1. Ga3PAs2 (#156), +1.5% equibiaxial strain in (0001): GGA-PBE average volume per atom 23.3 Å³ per atom
2. rhombohedral Sb (R-3m): r²SCAN+SOC (remark: doubtful) mean density of states in a window of roughly ±0.2 eV centred on EF 0.065 states/eV per atom
3. diopside (CaMgSi2O6), +2% equibiaxial strain in (001): DFT-LDA average volume per atom 11.0 Å³ per atom [measured: unstrained CaMgSi2O6 (C2/c): volume 10.98 Å³/atom (diffraction)]
4. TiMoC (#119), +0.5% equibiaxial strain in (001): PET-OMat-S (machine-learned potential) strain energy 0.806 meV/atom, avg. in-plane stress (+ = tension) 2.018 GPa
5. ZnSiO3 (#72), uniaxially strained by -0.75% along [100]: r²SCAN harmonic average of the effective mass of holes over crystal directions 1.715 m_0, strain energy 0.109 meV/atom, uniaxial stress (+ tensile, − compressive) -0.319 GPa
6. Pb2ZnO3 (Immm): GGA-PBEsol electron band mass 0.19 m_0
7. InF3 (#221): GGA-PBEsol electron band mass 0.40 m_0
8. La2MnNiO6 (Fm-3m): GGA-PBEsol average volume per atom 11.1 Å³ per atom
9. 15R-SiC, +1% equibiaxial strain in (0001): GFN1-xTB (tight binding) average volume per atom 11.5 Å³ per atom [measured: unstrained SiC (P3m1): volume 10.35 Å³/atom (diffraction)]
10. Sr3ZrHf2O9 (#123), -0.75% equibiaxial strain in (110): r²SCAN theoretical minimum direct band gap 4.350 eV
11. Hf6CoNi3Si6 (Cm), -1.5% biaxial strain in the (001) plane: GGA-PBEsol mean density of states in a window of roughly ±0.4 eV centred on EF 0.543 states/eV per atom, avg. in-plane stress (+ = tension) -5.472 GPa
12. NiPdSi2 (#4), +1.5% equibiaxial strain in (100): PET-OMat-S (machine-learned potential) average volume per atom 13.2 Å³ per atom
13. HgCuSTe (#156): PBE+D4 E_f -0.08 eV atom⁻¹
14. V3Se4 (#12), +2% equibiaxial strain in (001): PET-OMat-S (machine-learned potential) average volume per atom 18.7 Å³ per atom [measured: unstrained V3Se4 (C2/m): volume 18.24 Å³/atom (diffraction)]
15. BaSrTi2O6 (#225), +3% biaxial strain in (001), no Poisson relaxation: DFT-LDA avg. in-plane stress (+ = tension) 11.92 GPa
16. Ba2MgTe3 (P-6): GGA-PBE electron band mass 0.33 m_0